formula & symmetry & system & functional & remark & result & observed \\
\hline
orthorhombic SrMgO₂ & Pnma & - & MACE-MPA-0 (machine-learned potential) & - & atomic volume 14.3 Å³/atom & - \\
orthorhombic Ti₂IrNiSi₂ & Pmn2₁ & ε_biax = +3% in the (100) plane, all other strains zero & GGA-PBEsol & - & D(E) averaged from about 0.4 eV below to about 0.4 eV above EF 0.682 states/eV per atom; strain-induced change in total energy 32.41 meV/atom; half-trace of the in-plane stress tensor (compression negative) 12.11 GPa & - \\
cubic NiHfF₆ & Fm3̄m & - & GGA-PBE & - & atomic volume 16.2 Å³/atom & - \\
Ba2InNiO5 & Fmmm & - & PBE+U & - & ΔEf -2.13 eV/atom & - \\
rhombohedral SnCdTe₂ & R3̄m & 3 GPa & GGA-PBEsol & - & atomic volume 27.5 Å³/atom & - \\
Ga5AlP4As2 & P3m1 & +0.8% uniaxial strain along [11-20] & GGA-PBE & - & unit-cell parameter a 3.949 Å; length of lattice vector c 19.62 Å; crystal density 4.049 g/cm3; ⟨dNN⟩ 2.375 Å; minimum first-shell coordination distance d_min of Al 2.421 Å; longest Al bond length in the first coordination shell 2.533 Å & - \\
GaAl4As5 & R3m & - & GGA-PBEsol & - & atomic volume 22.9 Å³/atom & - \\
RbCl & Fm-3m & on the lattice of KCl & r²SCAN & doubtful & hole conductivity effective mass (directional harmonic mean) 1.408 m₀ & - \\
monoclinic Sn₄S₅TeSe₂ & Cm & - & r²SCAN & - & atomic volume 26.0 Å³/atom & - \\
Si2GeO6 & C2 & +1.6% biaxial strain in the (010) plane, other dimensions held & GGA-PBE & - & ⟨dNN⟩ 1.646 Å; minimum first-shell coordination distance d_min of O 1.628 Å; longest O bond length in the first coordination shell 1.758 Å & - \\
wurtzite CdS & P63mc & +2.4% biaxial strain in the (11-20) plane & GGA-PBEsol & - & atomic volume 25.4 Å³/atom & unstrained CdS (P63mc): volume 25.12 Å³/atom (diffraction) \\
BSb & - & sheet & GGA-PBEsol & - & ⟨dNN⟩ 2.138 Å; thickness excluding van der Waals radii 0.000 Å; unit-cell parameter a 3.704 Å; average of the 3 shortest interatomic distances from the Sb site 2.138 Å & - \\
Hf2CrN3 & C2/c & - & MACE-MPA-0 (machine-learned potential) & - & atomic volume 10.8 Å³/atom & - \\
ilmenite zinc metastannate & - & ε_biax = +1.5% in the (0001) plane, all other strains zero & GGA-PBEsol & - & ⟨dNN⟩ 2.053 Å; minimum first-shell coordination distance d_min of Sn 2.070 Å; longest Sn bond length in the first coordination shell 2.140 Å & - \\
rhombohedral SrMgSe₂ & R3̄m & ε_biax = -2.25% in the (0001) plane, all other strains zero & HSE06@PBE & - & calculated E_gap 3.12 eV & - \\
anti-CdI2-type tantalum hemicarbide & - & - & LDA & - & lowest q = 0 optical phonon frequency ν_opt (minus sign if imaginary) 131.4 cm⁻¹ & - \\
AsSbSTe2 & - & sheet & AM05 & doubtful & valence band maximum below the vacuum level 5.69 eV & - \\
Bi2AlN3 & P-3m1 & at 3 GPa & r²SCAN & - & D(E) averaged from about 0.2 eV below to about 0.2 eV above EF 0.133 states/eV per atom & - \\
trigonal In₄Se₃S & P3m1 & ordering with P3m1 symmetry, 17% of pairs unlike & optB88-vdW & - & atomic volume 30.0 Å³/atom & - \\
hexagonal PbSi₄C₇ & P6̄ & - & PBE+D3(BJ) & - & atomic volume 13.5 Å³/atom & - \\
tetragonal Pb₂ZrNbO₆ & P4/mmm & -2.4% axial strain in the [100] direction & GGA-PBEsol & - & atomic volume 13.6 Å³/atom & - \\
trigonal Ag₂CuSn & P3m1 & 8 GPa & r²SCAN & - & atomic volume 16.8 Å³/atom & - \\
monoclinic SnSi₂O₆ & C2 & - & GGA-PBE & - & average electron effective mass 0.59 m₀ & - \\
orthorhombic Ge₃Si₃N₈ & Imm2 & +3% equibiaxial strain in (001) & r²SCAN & - & unit-cell parameter a 5.801 Å; cell length b 5.826 Å; length of lattice vector c 7.800 Å; crystal density 5.218 g/cm3; ⟨dNN⟩ 1.865 Å; minimum first-shell coordination distance d_min of N 1.812 Å & - \\